According to DFT (r2SCAN), the rock-salt magnesium telluride (100) surface has an ionization potential of 5.2 eV.

According to DFT (r2SCAN), the (211) surface of CsCdBr2Cl [P4/mmm] has an ionization potential of 7.2 eV.

At the r²SCAN+rVV10 level, the Ag₂Hg₂CdTe₄ (101) surface [I-42m, tetragonal] shows an ionization potential of 5.2 eV.

At the r²SCAN+rVV10 level, the PbSn₂Po₃ (001) surface [I4/mmm, tetragonal] shows an ionization potential of 4.3 eV.

According to DFT (r2SCAN), the (001) surface of Li2CaNb4O8 [P2/m] has an ionization potential of 2.2 eV.

At the r²SCAN+rVV10 level, the Cs₃TaTe₄ (010) surface [Pnma, orthorhombic] shows an ionization potential of 3.9 eV.

According to DFT (r2SCAN), the (111) surface of Ca2SnO4 [Pbam] has an ionization potential of 5.0 eV.

At the DFT (r2SCAN) level, the wurtz-stannite Cu₂CdSiS₄ (010) surface shows an ionization potential of 5.3 eV.

According to DFT (r2SCAN), the (10-11) surface of ZrNb3O6 [R-3] has an ionization potential of 4.3 eV.

At the DFT (r2SCAN) level, the (11-2) surface of Sr2MgTeO6 [C2/m] shows an ionization potential of 6.2 eV.

At the r²SCAN+rVV10 level, the VReS₄ (100) surface [Pmma, orthorhombic] shows an ionization potential of 5.5 eV.

According to DFT (r2SCAN), the zinc oxide (10-10) surface has an ionization potential of 5.9 eV. When it is measured, the ionisation energy is 7.82 eV ((10-10) face).